Calculated properties

MACE-MPA-0 (machine-learned potential) gives Au4Al2Sn3BiSb2 in I-42m (remark: without LO-TO splitting) a highest Γ-point phonon frequency of 186 1/cm.

PET-OMat-S (machine-learned potential) gives cubic intermetallic CuZnBi in F-43m (remark: without LO-TO splitting) a highest Γ-point phonon frequency of 136 1/cm.

DFT (r2SCAN) predicts that orthorhombic intermetallic Cu9Sn2Rh in Immm has a ρ_calc of 9.429 g/cc, an average nearest-neighbor distance ⟨d_NN⟩ of 2.580 Å, an a-axis length of 3.816 Å, a b lattice parameter of 7.533 Å, a c lattice constant of 11.18 Å and a mean bond length at the Sn site for 12-fold coordination of 2.697 Å.

LAK predicts that monoclinic Hg3PI3 in Pm (remark: doubtful: it includes the strain energy of another functional's geometry) has an E_f of -0.22 eV/atom.

PET-OMat-S (machine-learned potential) predicts that monoclinic ordered Cd0.5Hg0.5BiAs in Pm (remark: without LO-TO splitting) has a highest Γ-point phonon frequency of 160 1/cm.

PBEsol on HSE06 bands with spin–orbit coupling predicts that tetragonal Sr2PtH4 (strontium platinum hydride) in I4/mmm has a 300 K electron mobility averaged over x, y and z of 50.00 cm²/Vs, an electron mobility perpendicular to the c axis at 300 K of 74.05 cm²/Vs, an electron mobility along the c axis at 300 K of 1.919 cm²/Vs, a 300 K hole mobility μ_p, avg. over crystal directions of 43.21 cm²/Vs, a hole mobility perpendicular to the c axis at 300 K of 64.81 cm²/Vs and an out-of-plane (c-axis) hole mobility at 300 K of 0.014 cm²/Vs.

rev-vdW-DF2 predicts that trigonal GaPSiS in P3m1 has a harmonic mean of the directional hole effective masses of 0.352 m_e, an isotropic shear modulus μ (Hill approximation) of 24.17 GPa, a Hill Young's modulus E_H of 59.56 GPa, a single-crystal elastic constant C11 of 137.9 GPa and a single-crystal elastic constant C12 of 29.25 GPa.

SOGGA predicts that tetragonal intermetallic Sc3VRu4 in P4/mmm has an atomic volume of 15.1 Å^3/atom.

hybrid DFT (HSE06) predicts that tetragonal intermetallic V2MoAu in P4/nmm has a theoretical E_gap of 0.00 eV.

HISS gives trigonal Co2Al2Si (cobalt aluminum silicide) in P-3m1 (-1% uniaxial strain along [0001]) a theoretical E_gap of 0.00 eV.

hybrid DFT (HSE06) predicts that NiAs-type IrSb (+2.4% uniaxial strain along [1-100]) has a theoretical E_gap of 0.00 eV.

DFT-PBEsol predicts that rhombohedral ordered AlP0.6Sb0.4 in R3m (-4.5% biaxial strain in the (10-10) plane, other dimensions held) has a theoretical E_gap of 0.00 eV.

r²SCAN+SOC gives BaZn in Pm-3m a near-Fermi-level density of states (DOS, window half-width ≈ 0.2 eV) of 0.757 states/eV per atom and a Fermi velocity averaged over the Fermi surface of 6.225 10⁵ m/s.

mBEEF predicts that orthorhombic Al2Ga2N2AsSb in Pmm2 has an atomic volume of 18.1 Å^3/atom.

PET-MAD-S 1.6 (machine-learned potential) gives monoclinic ordered PbSi0.5Ge1.5 in Cm an E_f of 0.19 eV/atom.

DFT-PBEsol predicts that rhombohedral In3Ga2Tl2P7 (indium gallium thallium phosphide) in R3m has an isotropic shear modulus μ (Hill approximation) of 33.24 GPa, a Hill Young's modulus E_H of 85.42 GPa, a single-crystal elastic constant C11 of 115.1 GPa, a single-crystal elastic constant C12 of 43.12 GPa, a single-crystal elastic constant C13 of 37.12 GPa and a single-crystal elastic constant C33 of 130.4 GPa.

PET-OMAD-S (machine-learned potential) predicts that tetragonal intermetallic Mg4ZnSn in P4/mmm has an E_f of -0.05 eV/atom.

HISS predicts that orthorhombic scandium monogermanide in Cmcm (+4.5% shear strain between [001] and [100]) has a near-Fermi-level density of states (DOS, window half-width ≈ 0.2 eV) of 0.367 states/eV per atom, a Fermi velocity averaged over the Fermi surface of 6.161 10⁵ m/s, an E(ε) − E(0) of 13.19 meV/atom and a shear stress τ of 4.997 GPa.

DFT (r2SCAN) gives trigonal CdSn2Se2Te in P3m1 (-3% biaxial strain in the (0001) plane) a lowest Γ-point phonon frequency excluding acoustic modes (imaginary reported as negative) of 51.79 1/cm.

MACE-MPA-0+D3(BJ) (machine-learned potential) predicts that tetragonal LiBGeO4 in I-4 has an atomic volume of 10.2 Å^3/atom. In the lab, it shows a volume of 9.99 Å³/atom (diffraction).

mBJ gives In2PSb in Pmn21 (remark: doubtful: the gap is so narrow that the bands may be inverted) a conduction-band effective mass of 0.05 m_e.

PET-OMAD-S+D3(BJ) (machine-learned potential) predicts that tetragonal BeHg2Zn2Se5 (beryllium mercury zinc selenide) in I-4m2 (-2.4% uniaxial strain along [100]) (remark: without LO-TO splitting) has a highest Γ-point phonon frequency of 496 1/cm.

PET-OMAD-S (machine-learned potential) gives Au2In in I4/mmm (remark: without LO-TO splitting) a highest Γ-point phonon frequency of 152 1/cm.

hybrid DFT (HSE06) gives scheelite-type barium tungstate in I41/a (+2.4% shear strain between [110] and [001]) an average nearest-neighbor distance ⟨d_NN⟩ of 1.935 Å, a minimum first-shell distance around W of 1.775 Å and a longest center-to-vertex distance in the W coordination polyhedron of 1.777 Å.